Simulation summary

Task: estimate the PBEsol result for Pd3Cu [Cmmm] (-0.8% biaxial strain in the (001) plane) (remark: doubtful).
Answer: E_strain 1.903 meV atom⁻¹

When Ga0.5In0.5Sb (alloy, F-43m) at ambient pressure is measured, the band gap is 0.34 eV.
Task: estimate the r2SCAN0 result for CuAu-ordered Ga0.5In0.5Sb [P-4m2, tetragonal] (at 1.5 GPa).
Answer: theoretical lowest direct bandgap 1.395 eV

Task: estimate the HSE06@PBE result for Pd3Nb2Se8 [Pbam, orthorhombic].
Answer: theoretical lowest direct bandgap 1.074 eV

Experimentally, CrN (Fm-3m) has a volume of 8.92 Å³/atom (diffraction).
Q: What does PBEsol give for CrN [I4/mmm, tetragonal]?
A: The atomic volume is 8 Å³/atom.

Experimentally, S (amorphous, glassy) has a bulk modulus of 7.9 GPa (273 K).
Q: What does LDA give for S [Pm-3m, cubic]?
A: The bulk modulus K is 102 GPa.

Task: estimate the PET-OMAD-S (machine-learned potential) result for Nb3Rh [Pm-3n] (-0.8% biaxial strain in the (001) plane).
Answer: E_strain 2.360 meV atom⁻¹ and ⟨σ∥⟩ (tension positive) -2.895 GPa

Task: estimate the GLLB-SC result for ferroelectric LiNbO3 (+3% biaxial strain in the (11-20) plane).
Answer: average electron effective mass 1.36 m_e

Q: What does PBE give for a two-dimensional structure of Si3C5 (+0.8% biaxial strain in its plane) (remark: doubtful)?
A: The conduction band minimum below the vacuum level is 4.1 eV.

Task: estimate the rev-vdW-DF2 result for AlBN2 [C2/m, monoclinic].
Answer: atomic volume 11 Å³/atom

Task: estimate the LDA result for pyrite-type CuS2 (-3% uniaxial strain along [111], other dimensions held).
Answer: DOS near EF (about ±0.4 eV) 0.490 states/eV per atom

Q: What does PBE+U give for GdTlO2 [Pnma]?
A: The atomic volume is 18 Å³/atom.

Q: What does PBE give for PbGe9 [Cm, monoclinic]?
A: The average nearest-neighbor distance at the 4-coordinate Pb site is 2.721 angstrom.

Q: What does PBEsol give for NaVO2 [R-3m] (on the lattice of NaCrO2)?
A: The net magnetization is 0.5 Bohr magnetons per atom.

Q: What does PBEsol give for GaNbCS [R3m, rhombohedral]?
A: The atomic volume is 13 Å³/atom.

Q: What does PBE give for VWN2 [R-3m, rhombohedral] (at 20 GPa) (remark: doubtful)?
A: The atomic volume is 9 Å³/atom.

Task: estimate the PBE+U result for CdCo2GeO5 [P4/nmm, tetragonal].
Answer: atomic volume 12 Å³/atom